Computed values

* PbTi3O8 [#65]: HSE06 computed min. direct gap 2.509 eV
* PbHfO3 (lead hafnate) [#38]: HSE06@PBE computed min. direct gap 3.902 eV [observed: PbHfO3 (perovskite, Pbam): band gap 3.4 eV (optical measurement)]
* ordered W0.5Mo0.5Te2 [#187], at a pressure of 4 GPa: rev-vdW-DF2 computed min. direct gap 0.806 eV
* Bi2S3 (bismuth sulfide) [#12]: PBE+D3(BJ) computed min. direct gap 1.182 eV [observed: Bi2S3 (Pnma): smallest direct gap 1.7 eV (electrodeposited film)]
* Ga2AlP2Sb [#119]: PBE computed min. direct gap 0.444 eV
* SrAgSF [P4/nmm], -3.6% uniaxial strain along [001], other dimensions held: HSE06@PBE computed min. direct gap 2.479 eV
* MgSnO3 (magnesium metastannate) [#148], at the lattice parameters of MgTiO3: HSEsol computed min. direct gap 5.071 eV
* HfZr2O6 [#139], at a pressure of 3 GPa: PBEsol computed min. direct gap 3.646 eV
* ordered ZnCl1.5Br0.5 [#187]: HSE06+D4 computed min. direct gap 2.322 eV
* Al4Se3S [P3m1]: PBEsol+D3 computed min. direct gap 2.237 eV
* AuAlSe2 [#31], uniaxially strained by +1.2% along [100]: rVV10 computed min. direct gap 0.361 eV
* WSeS (tungsten sulfoselenide) [#164], uniaxially strained by +1.2% along [1-100]: GFN1-xTB (tight binding) computed min. direct gap 1.234 eV [observed: WSeS (alloy, P63/mmc): optical gap 1.77 eV (1 layer, micro-photoluminescence peak)]
* Mg2ZnO3 [#71], under biaxial strain of -2% in the (010) plane: HSE06@PBE computed min. direct gap 5.107 eV
* K2Te3 (potassium tritelluride) [#62], [010]–[001] shear strain: +3.6%: mBJ computed min. direct gap 1.321 eV
* ordered W0.5Mo0.5SeTe [#156]: HSEsol computed min. direct gap 1.541 eV
* ordered PbZr0.5Ti0.5O3 [#25], under biaxial strain of +2% in the (010) plane: LDA computed min. direct gap 2.197 eV